{"formula": "cubic ThO2", "measured": "a = 5.59 Å (cubic)", "xc": "r2SCAN meta-GGA", "lattice constant a [Å]": 5.603}
{"formula": "delafossite CuInO2", "sg": "No. 166", "measured": "a = 3.29, c = 17.39 Å (3-layer polytype, powder)", "xc": "rev-vdW-DF2", "lattice constant a [Å]": 3.329, "lattice constant c [Å]": 17.442}
{"formula": "orthorhombic BiTaO4", "measured": "a = 5.638, b = 11.773, c = 4.961 Å (diffraction, on the paper's own axes)", "xc": "rev-vdW-DF2", "lattice constant a [Å]": 5.687, "lattice constant b [Å]": 11.805, "lattice constant c [Å]": 4.997}
{"formula": "anduoite (RuAs2)", "measured": "a = 5.41, b = 6.17 Å (on the paper's own axes)", "xc": "r2SCAN+rVV10", "lattice constant a [Å]": 5.424, "lattice constant b [Å]": 6.186, "lattice constant c [Å]": 2.988}
{"formula": "spinel CdCr2O4", "measured": "a = 8.589 Å (cubic spinel, single crystal, 10 K, x-ray diffraction)", "xc": "DFT (PBE)", "lattice constant a [Å]": 8.673}
{"formula": "ThOSe", "sg": "P4/nmm", "measured": "a = 4.04, c = 7.02 Å (PbFCl type)", "xc": "LAK", "lattice constant a [Å]": 4.074, "lattice constant c [Å]": 7.210}
{"formula": "monoclinic Cr1 F2", "sg": "No. 14", "measured": "a = 3.513, b = 4.713, c = 5.565 Å (293 K, powder XRD, on the paper's own axes)", "xc": "PBE0", "lattice constant a [Å]": 3.591, "lattice constant b [Å]": 4.725, "lattice constant c [Å]": 5.537, "cell angle β [degrees]": 121.50}
{"formula": "spinel CdIn2S4", "measured": "a = 10.819 Å (spinel)", "xc": "HSE06+D3", "lattice constant a [Å]": 10.775}
{"formula": "monoclinic Bi7 F11 O5", "sg": "No. 5", "measured": "a = 13.524, b = 5.529, c = 9.189 Å (293 K, powder X-ray diffraction, on the paper's own axes)", "xc": "HSE06+D3", "lattice constant a [Å]": 13.448, "lattice constant b [Å]": 5.482, "lattice constant c [Å]": 9.111, "cell angle β [degrees]": 95.78}
{"formula": "rhombohedral LiNbO3", "sg": "No. 161", "measured": "a = 5.147, c = 13.862 Å (hexagonal)", "xc": "r2SCAN+D4", "lattice constant a [Å]": 5.121, "lattice constant c [Å]": 13.851}
{"formula": "TbVO4", "sg": "I41/amd", "measured": "a = 7.183, c = 6.331 Å (tetragonal zircon, diffraction)", "xc": "BEEF-vdW", "lattice constant a [Å]": 7.251, "lattice constant c [Å]": 6.361}
{"formula": "NaCl-type SnTe", "measured": "a = 6.298 Å (cubic)", "xc": "HSE06+D3", "lattice constant a [Å]": 6.235}
{"formula": "Cs2HgSn3S8", "sg": "P212121", "measured": "a = 7.667, b = 12.341, c = 17.901 Å (293 K, diffraction, on the paper's own axes)", "xc": "rVV10", "lattice constant a [Å]": 7.726, "lattice constant b [Å]": 12.128, "lattice constant c [Å]": 18.226}
{"formula": "yellow InCl", "measured": "a = 12.37 Å (cubic)", "xc": "vdW-DF-cx", "lattice constant a [Å]": 12.122}
{"formula": "LaOs2", "sg": "P63/mmc", "measured": "a = 5.419, c = 9.083 Å (MgZn2 type (C14))", "xc": "r2SCAN meta-GGA", "lattice constant a [Å]": 5.344, "lattice constant c [Å]": 9.326}
{"formula": "orthorhombic Se5 Th2", "sg": "No. 60", "measured": "a = 7.922, b = 10.716, c = 7.938 Å (diffraction, on the paper's own axes)", "xc": "r2SCAN meta-GGA", "lattice constant a [Å]": 8.029, "lattice constant b [Å]": 10.722, "lattice constant c [Å]": 8.041}